Q: What does revPBE give for MnNiAsBr (P3m1, #156)?
A: The magnetization M is 0.75 Bohr magnetons per atom.

Task: estimate the DFT-PBE result for LaCrGe3 (P63/mmc, #194) (+3% biaxial strain in the (11-20) plane, other dimensions held).
Answer: magnetization M 0.30 Bohr magnetons per atom
Measurements on unstrained LaCrGe3 (hexagonal, P63/mmc) find a saturation moment per atom of 0.25 μB.

Q: What does DFT-PBE give for CuFeSe2 (copper iron selenide) (P3m1, #156)?
A: The magnetization M is 0.93 Bohr magnetons per atom.

Q: What does DFT-PBEsol give for Fe4Mn (I4/mmm, #139)?
A: The magnetization M is 1.87 Bohr magnetons per atom.

Task: estimate the DFT-PBE result for La2TiGaO6 (P4/mmm) (at 5 GPa).
Answer: magnetization M 0.07 Bohr magnetons per atom

Q: What does DFT-r2SCAN give for FeCo (P-6m2, #187) (on the lattice of TiCo) (remark: doubtful)?
A: The magnetization M is 2.41 Bohr magnetons per atom.
As measured, unstrained FeCo (Pm-3m) has a saturation moment per atom of 2.5 μB (0 K).

Q: What does DFT (LDA) give for CuCo2CrO4 (C2/m, #12) (+1% biaxial strain in the (001) plane)?
A: The magnetization M is 0.51 Bohr magnetons per atom.

Q: What does DFT-r2SCAN give for Li4Fe2O5 (C2/c)?
A: The magnetization M is 0.00 Bohr magnetons per atom.

Q: What does DFT-r2SCAN give for KCoP2O7 (P-1)?
A: The magnetization M is 0.00 Bohr magnetons per atom.

Task: estimate the DFT-PBE result for MnI2 (manganese(II) iodide) (C2/m, #12) (+0.8% uniaxial strain along [010]).
Answer: magnetization M 0.00 Bohr magnetons per atom

Q: What does PBE+U give for CsRb2MnF5 (P4/mbm, #127)?
A: The magnetization M is 0.56 Bohr magnetons per atom.

Task: estimate the DFT-HSE06 result for TiV2NbO8 (C2/m, #12) (+1% biaxial strain in the (010) plane).
Answer: magnetization M 0.25 Bohr magnetons per atom

Q: What does PBE+D3(BJ) give for VSnS4 (P2/m, #10) (+1.5% biaxial strain in the (100) plane, other dimensions held) (remark: not the ground state)?
A: The magnetization M is 0.00 Bohr magnetons per atom.

Task: estimate the DFT-r2SCAN result for MnRuCo2Pb2 (P-3m1, #164) (+0.75% uniaxial strain along [1-100]).
Answer: magnetization M 1.05 Bohr magnetons per atom

Task: estimate the LDA+U result for GdNi5 (P6/mmm, #191) (+3% uniaxial strain along [11-20], other dimensions held).
Answer: magnetization M 0.98 Bohr magnetons per atom
In experiments on unstrained GdNi5 (CaCu5 type, P6/mmm), the saturation moment per atom is 1.13 μB (saturation moment per rare earth ion, Ni non-magnetic).

Q: What does DFT-r2SCAN give for CsTiTeSe (Pmm2, #25)?
A: The magnetization M is 0.25 Bohr magnetons per atom.